{"formula": "InAuBaAs₂", "sg": "P3m1, #156", "case": "under uniaxial strain of -1.5% in the [0001] direction", "xc": "optB88-vdW", "total energy per atom referenced to zero strain [meV per atom]": 1.147, "uniaxial normal stress (compression negative) [GPa]": -0.856}
{"formula": "bcc Fe", "xc": "DFT-LDA", "volume per atom [Å^3/atom]": 10.5, "experiment": "volume = 11.78 Å³/atom (298 K, diffraction)"}
{"formula": "Mn₂IrBa₃O₉", "sg": "R3m, #160", "case": "biaxial ε_∥ = -3%, (0001) plane", "xc": "RPBE", "maximum local spin moment [μ_B]": 2.502}
{"formula": "Nb₂C", "sg": "Fd-3m, #227", "xc": "GGA-PBEsol", "remark": "doubtful: the cell is unstable against strain in DFT", "elastic stiffness c11 [GPa]": 179.4, "elastic stiffness c12 [GPa]": 243.5, "elastic stiffness c44 [GPa]": 70.30}